First-principles data

compound  symmetry  system  method  remark  result  experimental value
HfTa₃C₄  Pm3̄m, cubic  -  RPBE  -  volume 12 Å³ per atom  -
ordered PtGe₀.₅Si₀.₅  P4mm, tetragonal  -  MS2  -  formation energy -0.5 eV per atom  -
MnB₄  Immm, orthorhombic  AFM, alternating (001) planes  DFT (PBE)  -  magnetic moment 0.0 μB per atom  -
ordered Sc₀.₅In₀.₅N  P4/mmm, tetragonal  -3% strain along [110], no Poisson relaxation  SevenNet-l3i5+D3(BJ) (machine-learned potential)  -  energy relative to the unstrained cell 13.23 meV/atom; uniaxial stress, positive in tension -12.44 GPa  -
TiCoGe  P6̄2m, hexagonal  (0001) biaxial strain, ε = +1.5%  DFT (PBE)  -  largest spin moment on one atom 0.368 μB; energy relative to the unstrained cell 3.219 meV/atom; mean in-plane stress, positive in tension 2.513 GPa  -
hexagonal perovskite RbNiCl₃  -  -  DFT (r2SCAN)  -  largest spin moment on one atom 1.573 μB  ordered moment = 1.5 μB (hexagonal, for Ni, 4.2 K)
Rb₂WBr₆  Fm3̄m, cubic  -  PET-OMat-S (machine-learned potential)  -  formation energy -1.2 eV per atom  formation enthalpy = -1106 kJ/mol (single crystal, 298 K)
InGaPAs  R3m  +1.5% biaxial strain in the (0001) plane, other dimensions held  DFT (LDA)  -  lowest optical phonon at the zone centre (negative if imaginary) 56.87 cm⁻¹  -
zinc-blende ZnO  -  uniaxial [111] strain of +1.6%  PET-MAD-S 1.6+D3(BJ) (machine-learned potential)  -  energy relative to the unstrained cell 1.566 meV/atom; uniaxial stress, positive in tension 2.772 GPa  -
ordered In₀.₅Ga₀.₅P  P3m1, trigonal  (0001) biaxial strain, ε = +4.5%  vdW-DF  doubtful: the gap is so narrow that the bands may be crossed or inverted  calculated smallest direct gap 0.064 eV  unstrained In0.5Ga0.5P (alloy, F-43m): band gap = 1.9 eV (295 K)
In₄Ga₄P₃As₅  P3m1, trigonal  -  DFT (PBE)  -  lattice constant a 4.145 Å; lattice constant c 27.44 Å; density 4.904 g/cm³; mean distance to the nearest neighbour 2.505 Å  -
GeSb₂S₄  R3m, rhombohedral  uniaxial [0001] strain of +1%  r2SCAN+rVV10  -  energy relative to the unstrained cell 0.189 meV/atom; uniaxial stress, positive in tension 0.261 GPa  -